Simulation summary

When Tl2Cu2SnS4 (Ibam) is measured, the band gap is 1.4 eV (powder). With HSE, we obtain for the thallium copper tin sulfide Tl2Cu2SnS4 (space group Ibam) a calculated VBM–CBM gap of 0.99 eV.
With HSE, we obtain for UO2(OH)2 (space group P21/c) a calculated VBM–CBM gap of 4.65 eV.
Calculations on the potassium silver iron selenide KAgFeSe2 (space group I-4m2) with r²SCAN yield a ρ_calc of 4.86 g/cm^3, a decomposition energy (negative if stable) of 143 meV/atom and a crystal binding energy relative to isolated atoms of 3.29 eV atom⁻¹.
With r²SCAN, we obtain for LaBiSb4 (space group P21/m) a ρ_calc of 7.06 g/cm^3, a decomposition energy (negative if stable) of 24 meV/atom, a crystal binding energy relative to isolated atoms of 3.24 eV atom⁻¹ and an electronic density of states at the Fermi level N(E_F) of 0.19 per eV per atom.